{"formula": "FeNiB(010) surface", "sg": "Ima2", "case": "7.5 Å film", "xc": "PBEsol", "magnetization M [μB/atom]": 0.79}
{"formula": "VTiCN", "sg": "R3m", "case": "Fe_Ti center, 1 in 7", "xc": "PBEsol", "a [angstrom]": 2.934, "lattice parameter c [angstrom]": 14.50, "mean dopant–neighbour distance over the 6 closest atoms [angstrom]": 2.113, "per-atom volume change ΔV/V_0 [%]": -0.548}
{"formula": "bcc Ba", "case": "neutral C_i center, 32-atom cell, from the pure elements", "xc": "PBEsol", "E_f [eV]": 2.09}
{"formula": "diamond cubic Si(001) surface", "case": "20.5 Å film, hydrogen-capped", "xc": "LAK", "calculated energy band gap [eV]": 1.44, "lab value": "bulk Si (diamond cubic, Fd-3m): band gap = 1.12 eV (300 K, absorptance spectroscopy with Tauc analysis)"}
{"formula": "FeCoNi(010) surface", "sg": "Imm2", "case": "7.0 Å film", "xc": "MACE-MPA-0 (machine-learned potential)", "surface energy per unit area [J m⁻²]": 2.46}
{"formula": "YPbPS(110) surface", "sg": "P4/mmm", "case": "11.5 Å film", "xc": "optB88-vdW", "remark": "doubtful: it includes the strain energy of another functional's geometry", "surface energy per unit area [J m⁻²]": 0.63}
{"formula": "rock-salt HfN", "sg": "Fm-3m", "case": "(001) surface, 4.5 Å film", "xc": "PBE", "surface energy per unit area [J m⁻²]": 1.51}
{"formula": "B2 CoFe(110) surface", "sg": "Pm-3m", "case": "5.9 Å film", "xc": "PBEsol", "remark": "doubtful", "spin polarisation of the electronic states near the Fermi level [%]": -60.01}
{"formula": "Li3Ga2", "sg": "R-3m", "case": "neutral Li-on-Ga antisite, 35-atom cell, Ga-rich", "xc": "SCAN", "remark": "doubtful: it includes the strain energy of another functional's geometry", "E_f [eV]": 1.46}
{"formula": "AlP", "case": "(110) slab, about 10 Å thick, with Sb for the outermost P", "xc": "PBEsol", "density of states within about 0.2 eV of the Fermi energy [states/eV per atom]": 0.097}
{"formula": "HfVH4", "sg": "R-3m", "case": "neutral Va_V center, 24-atom cell", "xc": "PBE", "density of states within about 0.4 eV of the Fermi energy [states/eV per atom]": 0.417, "spin polarisation of the electronic states near the Fermi level [%]": 11.29, "total magnetic moment per cell [μ_B]": 1.413, "largest atomic spin magnetic moment [μ_B]": 0.479}
{"formula": "BNbO4(110) surface", "sg": "I41/amd", "case": "4.4 Å film", "xc": "MACE-MPA-0 (machine-learned potential)", "surface energy per unit area [J m⁻²]": 1.26}